Calculated properties

akimotoite (magnesium metasilicate) (R-3, no. 148), uniaxially strained by -1% along [0001] | PBEsol | lattice constant a: 4.753 Å | lattice constant c: 13.45 Å | density: 3.800 g/cm³ | mean distance to the nearest neighbour: 1.815 Å | shortest distance from Si to its first shell of neighbours: 1.770 Å | longest distance from Si to its first shell of neighbours: 1.832 Å [expt.: unstrained MgSiO3 (ilmenite type, R-3): a = 4.728, c = 13.559 Å; unstrained MgSiO3 (ilmenite, R-3): density 3.81 g/cm³]
Au2Cu (P-3m1, no. 164), biaxially strained by -0.75% in the (0001) plane | PBE (remark: doubtful) | mean in-plane stress, positive in tension: -1.351 GPa
zinc blende ZnS (F-43m, no. 216) | PET-OMAD-S (machine-learned potential) | volume: 19 Å³ per atom [expt.: volume 19.09 Å³/atom (diffraction)]
SnPb3SSe2Te (Pmm2, no. 25) | PBEsol | volume: 28 Å³ per atom
BaMgSe2 (R-3m, no. 166), under an applied pressure of 2 GPa | MACE-MPA-0 (machine-learned potential) | lowest optical phonon at the zone centre (negative if imaginary): 100.5 cm⁻¹
Pb2TiSnO6 (P4mm, no. 99) | rVV10 | lattice constant a: 3.906 Å | lattice constant c: 9.489 Å | density: 7.764 g/cm³ | mean distance to the nearest neighbour: 2.070 Å
hexagonal close-packed titanium | PBEsol | density of states within about 0.2 eV of the Fermi level: 1.067 states/eV per atom | mean Fermi velocity: 2.747 10⁵ m/s | shear modulus (Hill average): 45.21 GPa | Young's modulus (Hill average): 120.5 GPa | elastic constant C11: 180.4 GPa | elastic constant C12: 93.32 GPa [expt.: shear modulus 44 GPa (alpha, hcp, commercially pure), Young's modulus 110 GPa (annealed), C11 162.4 GPa (α, hexagonal close-packed, single crystal, 298 K, adiabatic), C12 92 GPa (hcp, single crystal, 298 K)]
NbTiO4 (P21/c) | MACE-MPA-0 (machine-learned potential) | elastic Debye temperature: 566.8 K
Ti3V2N5 (R-3m, no. 166), under an applied pressure of 15 GPa | PBEsol (remark: doubtful) | density of states within about 0.2 eV of the Fermi level: 0.461 states/eV per atom
ordered Sn0.5Ge0.25Si0.25 (Pmm2, no. 25) | PW91 (remark: doubtful) | density of states within about 0.2 eV of the Fermi level: 0.067 states/eV per atom
Ca2SbI (P3m1) | PBEsol | bulk modulus: 28 GPa
BaSrZrSnO6 (P4/nmm) | PBEsol | volume: 14 Å³ per atom